DFT results

Compound, Symmetry, Method, Atomic volume [Å³/atom], experiment
wurtzite cadmium sulfide, "P6₃mc, No. 186", PET-OMAD-S (machine-learned potential), 24.8, volume 25.12 Å³/atom (diffraction)
ZnSnPAs, I212121, DFT (PBEsol), 23.6, -